At the HSE06+D3 level, C2H6N10O2 (#2) (at 4.5 GPa) shows a lattice parameter a of 4.626 Å, a lattice parameter b of 5.638 Å, a lattice constant c of 6.427 Å, a volumetric mass density of 2.168 g/cc, a mean distance to the closest neighbouring atom of 1.203 Å and a minimum first-shell distance around C of 1.325 Å. Experiment gives C2H6N10O2 (P-1) a = 4.751, b = 5.91, c = 6.702 Å (single crystal, 298 K, single-crystal X-ray diffraction, on the paper's own axes).